Calculated properties

| formula | symmetry | system | method | remark | calculated VBM–CBM gap [eV] | measured |
|---|---|---|---|---|---|---|
| sphalerite-type cadmium selenide (110) | - | thickness t = 6.5 Å | HSE06@PBE | - | 2.27 | bulk CdSe (sphalerite, F-43m): band gap = 1.7 eV (300 K, direct) |
| CoAlO3 (0001) | R-3, no. 148 | thickness t = 8.6 Å | GGA-PBEsol | - | 1.19 | - |
| galena (lead sulfide) | Fm-3m, no. 225 | (110) slab, thickness t = 6.4 Å | DFT-LDA | - | 0.00 | bulk PbS (galena, Fm-3m): band gap = 0.4 eV |
| CdCl2-type CoCl2 | R-3m | sheet, 3 layers | HSE | doubtful: the differences between the cells may be largely numerical noise or rounding | 3.97 | CoCl2 (R-3m): band gap = 3.9 eV (film, 1 layer, scanning tunnelling spectroscopy at low temperature) |
| ordered Ge0.8Si0.2 (100) | C2/m, no. 12 | slab thickness 5.7 Å, H-passivated | DFT-LDA | - | 1.52 | bulk Ge0.8Si0.2 (diamond, random alloy, Fd-3m): band gap = 0.85 eV (300 K) |
| ordered SnS0.25Se1.75 | Pm, no. 6 | 2D sheet, 2-layer | PBE+D3(BJ) | - | 0.66 | - |
| c-boron arsenide (110) | - | thickness t = 10.1 Å | HSE06@PBE | - | 1.15 | BAs (cubic, F-43m): band gap = 2.1 eV (single crystal, (110) face, approximate, interior of cleaved surface, p-type, possible tip-induced band bending, scanning tunnelling spectroscopy) |
| Li2PdGa | F-43m | (110) surface, 6.4 Å film | GGA-PBEsol | - | 0.00 | - |
| GaB3As4 | P-43m, no. 215 | - | PBE0@PBE | - | 1.75 | - |
| MoSeTe | P21/m, no. 11 | 2D sheet, 3-layer | PBE+D3(BJ) | - | 0.00 | - |
| ferroelectric LiNbO3 | R3c | - | HSE06@PBE | - | 5.52 | band gap = 4.0 eV (approximate value) |
| SrZn2Sb2 (11-20) | P-3m1, no. 164 | thickness t = 4.5 Å | r²SCAN | - | 1.46 | bulk SrZn2Sb2 (P-3m1): band gap = 0.27 eV (polycrystal, thermal gap from the Seebeck maximum) |